First-principles data

| crystal | space group | system | functional | remark | result | experimental value |
|---|---|---|---|---|---|---|
| NiAs-type MgS | P63/mmc | - | r²SCAN | - | cell volume per atom 18 A^3/atom | MgS (Fm-3m): volume 17.61 Å³/atom (diffraction) |
| Ti2PtS3Se3 | P3m1, no. 156 | - | rVV10 | - | density of states N(E) averaged over approximately EF ± 0.2 eV 0.215 states/eV per atom; GH 23.40 GPa; Young's modulus (Voigt–Reuss–Hill average) 58.98 GPa; single-crystal elastic constant C11 123.8 GPa; single-crystal elastic constant C12 35.00 GPa; single-crystal elastic constant C13 20.19 GPa | - |
| FePd | I41/amd | +1% biaxial strain in the (001) plane, other dimensions held | r²SCAN | - | net magnetization 1.8 Bohr magnetons per atom | unstrained FePd (alloy, Fm-3m): saturation moment per atom 1.685 μB (magnetic induction) |
| calcium lanthanum sulfide (Ca2LaS3) | P-3m1, no. 164 | - | PBEsol | - | bulk modulus B0 69 GPa | - |
| HfTiAg intermetallic | P4/nmm, no. 129 | - | r²SCAN | - | density of states N(E) averaged over approximately EF ± 0.2 eV 0.421 states/eV per atom | - |
| Li4NI | R-3m, no. 166 | - | PBEsol | without LO-TO splitting | maximum zone-center phonon frequency (no LO-TO splitting) 646 1/cm | - |
| palmierite-type Sr3V2O8 | - | - | r²SCAN | - | cell volume per atom 14 A^3/atom | volume 14.10 Å³/atom (diffraction) |
| Zr2CuSn intermetallic | P4/mmm, no. 123 | - | r²SCAN | - | density ρ 7.711 g/cm3; average nearest-neighbor distance ⟨dNN⟩ 3.010 Å; a 4.337 Å; unit-cell parameter c 4.176 Å; mean bond length between the Zr site and its 12 nearest neighbours 3.029 Å | - |
| TiPtAu intermetallic | I4mm, no. 107 | - | PBEsol | without LO-TO splitting | maximum zone-center phonon frequency (no LO-TO splitting) 225 1/cm | - |
| Au3Al intermetallic | P-6m2, no. 187 | - | HISS | - | calculated bandgap 0.0 eV | - |
| barium strontium nickel silicide (BaSr3Ni4Si4) | I4mm, no. 107 | - | rev-vdW-DF2 | - | calculated bandgap 0.0 eV | - |
| Ag3Au2Sn | C2 | - | r²SCAN+SOC | - | E_form 0.0 eV atom⁻¹ | - |